Simulation summary

Formula  Symmetry  System  Functional  Remark  Result  experiment
In₃PAsBi  Imm2, No. 44  -  MACE-MPA-0 (machine-learned potential)  -  compression modulus 49 GPa  -
HfTi₃O₈  P4̄m2, No. 115  -  PBE  -  calculated direct gap Eg,dir 2.386 eV  -
SiSn  Cm, No. 8  +1.5% [010] uniaxial strain  r2SCAN  -  atomic volume 27.1 Å³/atom  -
CoNiO₄  -  atomically thin sheet, uniaxial strain of +2% parallel to the shortest primitive vector, no Poisson relaxation  WC  -  DOS near EF (about ±0.2 eV) 0.455 states/eV per atom; spin polarization near EF -89.01 %; highest spin magnetic moment among all atomic sites 0.760 Bohr magnetons; elastic strain energy 4.121 meV atom⁻¹; σ2D (uniaxial, tensile positive) 2.795 N/m  -
BaWGe  P4/nmm, No. 129  lattice parameters set to BaMnGe values  LDA  -  DOS near EF (about ±0.2 eV) 0.735 states/eV per atom  -
wurtzite MgO  P6₃mc, No. 186  -  PBE  -  atomic volume 12.1 Å³/atom  MgO (Fm-3m): volume = 9.34 Å³/atom (diffraction)
Cd5S2SeTe2  I-4m2  -2.4% uniaxial strain along [001]  Stillinger-Weber (force field)  -  elastic strain energy 3.031 meV atom⁻¹; uniaxial stress σ (positive in tension) -1.385 GPa  -
scheelite HfGeO₄  -  -  mBJ  -  average electron effective mass 0.90 m₀  -
CdFeSTe  Pmmm, No. 47  -  r2SCAN  -  net magnetization 0.00 Bohr magnetons per atom  -
GeC  P63/mmc  started as P63/mmc  GFN1-xTB (tight binding)  doubtful: it relaxed to a cell whose proportions differ from the given one's by over 8%  calculated energy gap 1.42 eV  -
HfCrN₂  P6̄, No. 174  -  PBEsol  doubtful: it includes the strain energy of another functional's geometry  E_form -1.14 eV per atom  -
Tl₂SnCl₆  Fm3̄m, No. 225  (001) in-plane biaxial strain of -2.4%  r2SCAN  -  calculated direct gap Eg,dir 2.786 eV  -